When tetragonal CoNiSi₄ (space group No. 123) (biaxially strained by -2% in the (001) plane) is calculated with GFN1-xTB (tight binding), the wavenumber of the lowest-lying optical phonon at the Brillouin zone centre (negative if imaginary) is 68.20 cm^-1.
We ran PBE on tetragonal Pd₂Sn₂TiZr (space group No. 115) and found that its wavenumber of the lowest-lying optical phonon at the Brillouin zone centre (negative if imaginary) is 95.27 cm^-1.
We ran PET-MAD-S 1.6 (machine-learned potential) on tetragonal Cl₁₂Cs₄SnTi (space group No. 123) and found that its wavenumber of the lowest-lying optical phonon at the Brillouin zone centre (negative if imaginary) is 40.85 cm^-1.
When a freestanding sheet of Sb₂Te₃ (in-plane εxx = εyy = -2%) is calculated with PET-OMat-S (machine-learned potential), the wavenumber of the lowest-lying optical phonon at the Brillouin zone centre (negative if imaginary) is 44.41 cm^-1.
When trigonal B₂NP (space group No. 156) is calculated with PET-MAD-S 1.6 (machine-learned potential), the wavenumber of the lowest-lying optical phonon at the Brillouin zone centre (negative if imaginary) is 300.1 cm^-1.
We ran r2SCAN on hexagonal CZr (space group No. 194) (P = 15 GPa) and found that its wavenumber of the lowest-lying optical phonon at the Brillouin zone centre (negative if imaginary) is 229.7 cm^-1.
We ran PBE on alpha-GaN and found that its wavenumber of the lowest-lying optical phonon at the Brillouin zone centre (negative if imaginary) is 137.6 cm^-1, its mean high-frequency relative permittivity is 5.984 and its long-wavelength refractive index n∞ averaged over polarisation directions is 2.446. Experiment gives GaN (P63mc) an electronic permittivity of 5.35 (wurtzite, high-frequency) and a refractive index of 2.4 (wurtzite, at 555 nm, 300 K).
When rhombohedral Cl₄CsLa (space group No. 166) is calculated with WC, the wavenumber of the lowest-lying optical phonon at the Brillouin zone centre (negative if imaginary) is 42.75 cm^-1.
When LiBS2 (space group P3m1) (+2% uniaxial strain along [0001], other dimensions held) is calculated with LDA, the wavenumber of the lowest-lying optical phonon at the Brillouin zone centre (negative if imaginary) is 123.3 cm^-1.
When hexagonal Hg₂La (space group No. 191) (under biaxial strain of -3% in the (0001) plane, other dimensions fixed) is calculated with PBEsol, the wavenumber of the lowest-lying optical phonon at the Brillouin zone centre (negative if imaginary) is 50.02 cm^-1.
We ran PET-OMAD-S (machine-learned potential) on cubic B₆Sr (space group No. 221) (uniaxial strain ∥ [110]: -2.4%, transverse dimensions constant) and found that its wavenumber of the lowest-lying optical phonon at the Brillouin zone centre (negative if imaginary) is 205.5 cm^-1.
We ran PBE on YAlO3 (space group R-3c) (-1.5% biaxial strain in the (0001) plane) and found that its wavenumber of the lowest-lying optical phonon at the Brillouin zone centre (negative if imaginary) is -52.11 cm^-1, its mean high-frequency relative permittivity is 4.234, its long-wavelength refractive index n∞ averaged over polarisation directions is 2.058 and its ne − no is -0.038. In the lab, unstrained YAlO3 (Pnma) shows a refractive index of 1.96 and a size of the birefringence of 0.017 (single crystal, at 589 nm). In the lab, unstrained YAlO3 (orthorhombic distorted perovskite (Pbnm), Pnma) shows an electronic permittivity of 3.7 (single crystal, along c, 300 K, spectroscopic ellipsometry).
When trigonal CoCu₂Ni₃Sn₆ (space group No. 164) is calculated with MACE-MPA-0 (machine-learned potential), the wavenumber of the lowest-lying optical phonon at the Brillouin zone centre (negative if imaginary) is 50.04 cm^-1.
When trigonal HgSeTeZn (space group No. 156) (with the lattice vectors of CdZnSeTe) is calculated with PBE, the wavenumber of the lowest-lying optical phonon at the Brillouin zone centre (negative if imaginary) is 32.23 cm^-1.
When orthorhombic CdHg₄SSe₄ (space group No. 44) is calculated with Stillinger-Weber (force field), the wavenumber of the lowest-lying optical phonon at the Brillouin zone centre (negative if imaginary) is 42.17 cm^-1.
When tetragonal CO₂Pb₂ (space group No. 119) is calculated with PBE+D3(BJ), the wavenumber of the lowest-lying optical phonon at the Brillouin zone centre (negative if imaginary) is 26.51 cm^-1.
When orthorhombic InN₄Sc₃ (space group No. 65) (under biaxial strain of +2.4% in the (001) plane, other dimensions fixed) is calculated with PBEsol, the wavenumber of the lowest-lying optical phonon at the Brillouin zone centre (negative if imaginary) is 122.6 cm^-1.
When orthorhombic Ta₃W₅ (space group No. 47) is calculated with EAM (force field), the wavenumber of the lowest-lying optical phonon at the Brillouin zone centre (negative if imaginary) is 75.70 cm^-1.
When a freestanding sheet of FeH₂O₂ (in-plane εxx = εyy = +1%) is calculated with WC, the wavenumber of the lowest-lying optical phonon at the Brillouin zone centre (negative if imaginary) is 244.5 cm^-1.
When TiTaMo (space group Imma) is calculated with EAM (force field), the wavenumber of the lowest-lying optical phonon at the Brillouin zone centre (negative if imaginary) is -80.65 cm^-1.
When rutile SnO2 (space group P42/mnm) (+3% uniaxial strain along [001], other dimensions held) is calculated with PBEsol, the wavenumber of the lowest-lying optical phonon at the Brillouin zone centre (negative if imaginary) is 123.4 cm^-1.
We ran PBE on a freestanding sheet of S₂W (uniaxial strain of +3.2% in the sheet plane, transverse to the shortest primitive vector, no Poisson relaxation) and found that its wavenumber of the lowest-lying optical phonon at the Brillouin zone centre (negative if imaginary) is 278.2 cm^-1.
When cubic KNaO (space group No. 216) is calculated with PBE, the wavenumber of the lowest-lying optical phonon at the Brillouin zone centre (negative if imaginary) is 159.0 cm^-1, the mean high-frequency relative permittivity is 3.284, the long-wavelength refractive index n∞ averaged over polarisation directions is 1.812 and the ne − no is 0.000.
We ran PET-MAD-S 1.6+D3(BJ) (machine-learned potential) on Ca2PbSnF8 (space group P4mm) and found that its wavenumber of the lowest-lying optical phonon at the Brillouin zone centre (negative if imaginary) is -82.31 cm^-1.
We ran PBEsol on HfO2 (space group P42/nmc) (+2% biaxial strain in the (110) plane) (remark: doubtful) and found that its wavenumber of the lowest-lying optical phonon at the Brillouin zone centre (negative if imaginary) is 33.55 cm^-1.
When Cs2Zn3N2Te (space group P6/mmm) is calculated with AM05, the wavenumber of the lowest-lying optical phonon at the Brillouin zone centre (negative if imaginary) is -50.18 cm^-1.
When rhombohedral CdHgSSe (space group No. 160) (biaxially strained by -3% in the (0001) plane) is calculated with PET-MAD-S 1.6 (machine-learned potential), the wavenumber of the lowest-lying optical phonon at the Brillouin zone centre (negative if imaginary) is 24.25 cm^-1.
We ran PET-OMat-S (machine-learned potential) on Nb3W4Mo (space group Cmm2) and found that its wavenumber of the lowest-lying optical phonon at the Brillouin zone centre (negative if imaginary) is 43.13 cm^-1.
We ran CHGNet 0.3.0 (machine-learned potential) on tetragonal O₂Ti (space group No. 137) (with the lattice vectors of HfO₂) and found that its wavenumber of the lowest-lying optical phonon at the Brillouin zone centre (negative if imaginary) is -102.9 cm^-1.
We ran PET-OMat-S (machine-learned potential) on orthorhombic GaN₃Sc₂ (space group No. 71) and found that its wavenumber of the lowest-lying optical phonon at the Brillouin zone centre (negative if imaginary) is 54.87 cm^-1.
When trigonal N₃RuZr₂ (space group No. 164) is calculated with SevenNet-l3i5 (machine-learned potential), the wavenumber of the lowest-lying optical phonon at the Brillouin zone centre (negative if imaginary) is -153.5 cm^-1.
When Zr3V2N5 (space group Immm) is calculated with MACE-MPA-0 (machine-learned potential), the wavenumber of the lowest-lying optical phonon at the Brillouin zone centre (negative if imaginary) is 106.8 cm^-1.